DFT results

DFT-PBEsol gives YTiHfIr$_2$ (#119) (remark: without LO-TO splitting) a highest zone-center phonon frequency of 263 cm⁻¹.

SevenNet-l3i5 (machine-learned potential) predicts that HfZrTaNbGe2 (C2/c) has a volume of 19 Å³ per atom.

rVV10 gives TiP$_2$S$_6$ (#146) a volume of 23 Å³ per atom. When TiP2S6 (Fdd2) is measured, the volume is 24.13 Å³/atom (diffraction).

DFT-r2SCAN predicts that LiInSb (#164) has a volume of 28 Å³ per atom.